Calculated properties

CdCaAsI [Pmm2], +3% uniaxial deformation along [001] by PBE+D4 => V/N 38.0 Å³ per atom
HfZrSi4 [C2/m] by LAK => near-Fermi-level density of states (DOS, window half-width ≈ 0.4 eV) 0.264 states/eV per atom
SnSi5C6 [P3m1], -2% uniaxial strain along [1-100] by DFT-PBEsol (remark: doubtful: the gap is so narrow that the bands may be inverted) => electron effective mass m* 0.41 m_e
BAs [P63/mmc] by DFT (LDA) => V/N 17.6 Å³ per atom; vs experimental value: BAs (F-43m): volume 13.63 Å³/atom (diffraction)
Pb5AgLa [P4/mmm] by PBEsol+SOC => computed bandgap 0.00 eV
W2NbTaS4Se4 [P-6m2], (0001) plane strained biaxially by -1.6% by PBE+D3(BJ) => near-Fermi-level density of states (DOS, window half-width ≈ 0.4 eV) 0.394 states/eV per atom, strain energy per atom 8.019 meV atom⁻¹, average in-plane stress (σxx + σyy)/2 (tensile > 0) -4.161 GPa
RbCsGeI6 [F-43m] by MACE-MPA-0 (machine-learned potential) => formation enthalpy -0.94 eV atom⁻¹
In2Ga [Fmmm], Fmm2 order by DFT (LDA) => near-Fermi-level density of states (DOS, window half-width ≈ 0.4 eV) 0.415 states/eV per atom, energy relative to the Fmmm ordering 0.000 meV atom⁻¹
Pb2CGe [P3m1] by DFT-PBEsol => formation enthalpy 1.02 eV atom⁻¹
corundum-type In2O3 [R-3c] by DFT-PBE => V/N 13.3 Å³ per atom; vs experimental value: volume 12.61 Å³/atom (diffraction)
Al10TaNb [R-3] by DFT (r2SCAN) => computed bandgap 0.00 eV
Mg2SSe [P-4m2] by DFT (LDA) => computed smallest valence-to-conduction band gap at the same k-point 2.608 eV